Computed values

HSE predicts that SiGe3O8 in P1 has a density of 3.017 g/cm³, a mean distance to the nearest neighbour of 1.686 Å, a lattice constant a of 5.079 Å, a lattice constant b of 6.807 Å, a lattice constant c of 6.894 Å and a mean distance from Si to its 4 nearest neighbours of 1.620 Å.
r²SCAN+rVV10 gives Ge3Te4 in R-3m a density of 6.304 g/cm³, a mean distance to the nearest neighbour of 2.818 Å, a lattice constant a of 3.999 Å, a lattice constant c of 41.56 Å and a mean distance from the Ge site to its 6 nearest neighbours of 2.909 Å.
r²SCAN predicts that PdSn2 in Fm-3m has a density of 8.390 g/cm³, a mean distance to the nearest neighbour of 2.806 Å, a lattice constant a of 6.481 Å and a mean distance from the Sn site to its 4 nearest neighbours of 2.806 Å.
HSE gives TlKF2 in R-3m a density of 5.578 g/cm³, a mean distance to the nearest neighbour of 2.729 Å, a lattice constant a of 3.872 Å, a lattice constant c of 19.36 Å and a mean distance from the Tl site to its 6 nearest neighbours of 2.816 Å.
r²SCAN predicts that the Pd-Ag-Zn compound Pd2AgZn in P4/mmm has a density of 10.69 g/cm³, a mean distance to the nearest neighbour of 2.648 Å, a lattice constant a of 2.952 Å, a lattice constant c of 6.882 Å and a mean distance from the Pd site to its 13 nearest neighbours of 2.811 Å.
r²SCAN gives Au2In3 in P-3m1 a density of 10.55 g/cm³, a mean distance to the nearest neighbour of 2.811 Å, a lattice constant a of 4.568 Å, a lattice constant c of 6.430 Å and a mean distance from the Au site to its 11 nearest neighbours of 3.168 Å.
HSE predicts that SrCaSn in Pnma has a density of 3.869 g/cm³, a mean distance to the nearest neighbour of 3.296 Å, a lattice constant a of 8.469 Å, a lattice constant b of 5.173 Å, a lattice constant c of 9.656 Å and a mean distance from Sr to its 16 nearest neighbours of 3.994 Å. In experiments on it, a = 8.421, b = 5.168, c = 9.685 Å (single crystal, single-crystal X-ray diffraction, on the paper's own axes).
r²SCAN predicts that aluminum nitride (AlN) in Fm-3m (-3.6% biaxial strain in the (001) plane) has a density of 4.315 g/cm³, a mean distance to the nearest neighbour of 1.946 Å, a shortest distance from N to its first shell of neighbours of 1.946 Å, a longest distance from N to its first shell of neighbours of 2.082 Å and a strain normal to the (001) plane of 3.132 %. In experiments on unstrained AlN (hexagonal, P63mc), the density is 3.25 g/cm³ (293 K).
r²SCAN predicts that In2Al2NSb3 in R3m has a density of 5.087 g/cm³, a mean distance to the nearest neighbour of 2.464 Å, a lattice constant a of 4.225 Å, a lattice constant c of 42.00 Å and a mean distance from the N site to its 4 nearest neighbours of 2.316 Å.
r²SCAN predicts that Sr2ZnO2Cl2 in C2/m has a density of 4.006 g/cm³, a mean distance to the nearest neighbour of 2.328 Å, a lattice constant a of 11.37 Å, a lattice constant b of 3.923 Å, a lattice constant c of 7.486 Å and a β of the conventional cell of 121.5 °.
r²SCAN+D3(BJ) predicts that hafnium tin selenide (Hf2SnSe6) in R-3 has a density of 6.763 g/cm³, a mean distance to the nearest neighbour of 2.682 Å, a lattice constant a of 6.556 Å, a lattice constant c of 18.79 Å and a mean distance from the Sn site to its 6 nearest neighbours of 2.711 Å.
GGA-PBEsol predicts that Cu2Al2Te3S in C2 has a density of 5.084 g/cm³, a mean distance to the nearest neighbour of 2.387 Å, a lattice constant a of 12.86 Å, a lattice constant b of 5.796 Å, a lattice constant c of 5.818 Å and a β of the conventional cell of 116.1 °.
r²SCAN predicts that the Sc-Sn compound Sc2Sn in P63/mmc has a density of 5.121 g/cm³, a mean distance to the nearest neighbour of 2.965 Å, a lattice constant a of 5.028 Å, a lattice constant c of 6.180 Å and a mean distance from the Sc site to its first shell of neighbours of 3.210 Å.
r²SCAN gives Cs4I3F in Pm-3m a density of 3.557 g/cm³, a mean distance to the nearest neighbour of 3.788 Å, a lattice constant a of 7.576 Å, a mean distance from F to its 6 nearest neighbours of 3.788 Å and a mean distance from I to its 6 nearest neighbours of 3.788 Å.
r²SCAN predicts that Sn4SeTe3 in P4/mmm has a density of 6.244 g/cm³, a mean distance to the nearest neighbour of 3.101 Å, a lattice constant a of 4.450 Å, a lattice constant c of 12.58 Å and a mean distance from the Sn site to its 6 nearest neighbours of 3.146 Å.
r²SCAN predicts that Ba2MgS3 in Immm has a density of 3.919 g/cm³, a mean distance to the nearest neighbour of 2.877 Å, a lattice constant a of 4.168 Å, a lattice constant b of 6.241 Å, a lattice constant c of 12.88 Å and a mean distance from the Mg site to its 6 nearest neighbours of 2.864 Å.